With DFT-LDA, we obtain for ordered Hf₀.₅Zr₀.₂₅Ti₀.₂₅S₂ (P4̄2m) (at 5 GPa) a volumetric change of -3.963 %.
Calculations on Fe₃Co₃Ga₂C (P4mm) (-1% biaxial strain in the (001) plane) with DFT (PBE) yield a lattice parameter a of 3.734 Å, a lattice parameter c of 7.244 Å, a ρ_calc of 8.153 g/cc, an average nearest-neighbor distance of 2.184 Å, a distance from cobalt to the closest atom in its first coordination shell of 1.867 Å and a longest Co–neighbour distance in the first coordination sphere of 1.886 Å.
With DFT (PBEsol), we obtain for ordered Zr₀.₅Ti₀.₅O₂ (Cm) (+3% biaxial strain in the (001) plane, other dimensions held) a theoretical band-gap energy of 2.11 eV. Experimentally, unstrained Zr0.5Ti0.5O2 (alloy, Pbcn) has a band gap of 3.65 eV (diffuse reflectance at room temperature).
Calculations on YH₂Cl (P6/mmm) with PET-OMAD-S (machine-learned potential) yield a second-order elastic constant C44 of 4.10 GPa and a ν (Hill average) of 0.313.
With DFT (PBEsol), we obtain for YInGaAs₃ (C2/m) a mean density of states in a window of roughly ±0.4 eV centred on EF of 0.388 states/eV per atom.
With HSE06@PBE, we obtain for SnS2 (I-42d) a theoretical minimum vertical band gap of 2.841 eV. Measurements on SnS2 (P-3m1) find a smallest direct gap of 2.88 eV (optical measurement).
With LAK, we obtain for Ba₂AsTaO₆ (P4/mmm) a mean density of states in a window of roughly ±0.2 eV centred on EF of 0.048 states/eV per atom.
With r2SCAN+D3(BJ), we obtain for SnSSe (Cm) a CBM effective mass of 0.38 m₀.
With DFT-LDA, we obtain for Mg₄CdNiO₆ (P2/m) an average nearest-neighbor distance at the 6-coordinate Ni site of 2.137 Å.
Calculations on C11b TaNi₂ (+2.25% biaxial strain in the (100) plane, other dimensions held) with MACE-MPA-0 (machine-learned potential) yield a ΔE vs. the undeformed cell of 18.18 meV per atom and a mean in-plane stress (negative in compression) of 9.198 GPa.
Calculations on SrGa₂HfO₆ (Imm2) with DFT (PBEsol) yield a cell volume per atom of 11.2 Å^3/atom.
Calculations on Fe₂Ge₃ (P4̄c2) with DFT-LDA (remark: doubtful: the gap is so narrow that the bands may be crossed or inverted) yield a theoretical band-gap energy of 0.07 eV.
Calculations on C (Fd-3m) (-1.5% biaxial strain in the (001) plane, other dimensions held) with GFN1-xTB (tight binding) yield a CBM effective mass of 0.36 m₀. Measurements on unstrained C (diamond, Fd-3m) find an electron mass of 0.386 m_e (single crystal, conductivity, time-resolved cyclotron resonance).
Calculations on MgCr₂O₄ (I4₁/amd) (+2% biaxial strain in the (001) plane) with r2SCAN meta-GGA yield a CBM effective mass of 0.92 m₀.
With DFT (PBE), we obtain for In2BAlN4 (Cm) (remark: without LO-TO splitting) a highest optical phonon frequency at Γ of 951 cm⁻¹.
Calculations on ordered Ga₀.₅Al₀.₅N (P3m1) with HSE06@PBE yield a theoretical minimum vertical band gap of 4.198 eV.
With DFT (PBE), we obtain for ScInAl2N4 (P2/m) (+2% biaxial strain in the (001) plane, other dimensions held) an average nearest-neighbor distance of 2.154 Å, a distance from aluminum to the closest atom in its first coordination shell of 2.110 Å and a longest Al–neighbour distance in the first coordination sphere of 2.162 Å.
Calculations on an ultrathin sheet of Ta₂PdS₆ with DFT (PBE) yield a mean density of states in a window of roughly ±0.2 eV centred on EF of 0.155 states/eV per atom.
Calculations on Ca₂SnPBr₃ (P4/mmm) with DFT (PBEsol) yield a theoretical band-gap energy of 0.00 eV.
With MS2, we obtain for BaSrHf2O6 (P4/mmm) a theoretical band-gap energy of 3.88 eV.
With r2SCAN+D3(BJ), we obtain for MgSnO₂ (P4mm) a cell volume per atom of 17.3 Å^3/atom.
With HSE03, we obtain for Au₂CdMnCl₆ (R3) a net magnetic moment μ of 0.50 μ_B/atom.
Calculations on ordered Hf₀.₂₅Ti₀.₂₅Zr₀.₅O₂ (I4̄2m) (+1% biaxial strain in the (100) plane) with DFT (PBEsol) yield a lattice parameter c of 10.44 Å, a ρ_calc of 6.767 g/cc, an average nearest-neighbor distance of 1.979 Å, a distance from titanium to the closest atom in its first coordination shell of 1.855 Å, a longest Ti–neighbour distance in the first coordination sphere of 1.855 Å and a lattice strain Δd/d0 of the (100) planes of -0.634 %.
With GW (G0W0 from PBEsol), we obtain for rutile TiO2 (P42/mnm) a theoretical band-gap energy of 3.20 eV. Measurements on TiO2 (P42/mnm) find a band gap of 3.0 eV (rutile, direct).
With revPBE, we obtain for TaO₂ (Pa3̄) a mean density of states in a window of roughly ±0.4 eV centred on EF of 0.699 states/eV per atom.
Calculations on EuAg₂Sn₃Sb (Pnma) with PBE+U yield a net magnetic moment μ of 1.01 μ_B/atom.
With DFT-LDA, we obtain for SbBN₂ (Cm) (remark: doubtful: it includes the strain energy of another functional's geometry) an E_f of -0.35 eV atom⁻¹.
Calculations on AgAlAs₂P₂ (C2) (at 0.5 GPa) with DFT (PBEsol) yield a lowest Γ-point phonon frequency excluding acoustic modes (imaginary reported as negative) of 41.55 cm⁻¹.
With HSE06@PBE, we obtain for ordered Zn₀.₅Cd₀.₅SiO₃ (Cm) (+1.5% biaxial strain in the (010) plane) a theoretical minimum vertical band gap of 2.873 eV.
With r2SCAN+rVV10, we obtain for Ga₂AlN₃ (P3̄m1) (at 8 GPa) a CBM effective mass of 0.30 m₀.
Calculations on HgZn₂S₃ (P3m1) (+0.5% biaxial strain in the (0001) plane) with r2SCAN meta-GGA yield a harmonic average of the effective mass of holes over crystal directions of 0.449 m₀, a ΔE vs. the undeformed cell of 0.360 meV per atom and a mean in-plane stress (negative in compression) of 0.614 GPa.
With DFT (PBEsol), we obtain for Cu₂ZnSnS₄ (I4̄) (+1.6% biaxial strain in the (001) plane, other dimensions held) a ΔE vs. the undeformed cell of 4.728 meV per atom and a mean in-plane stress (negative in compression) of 2.545 GPa.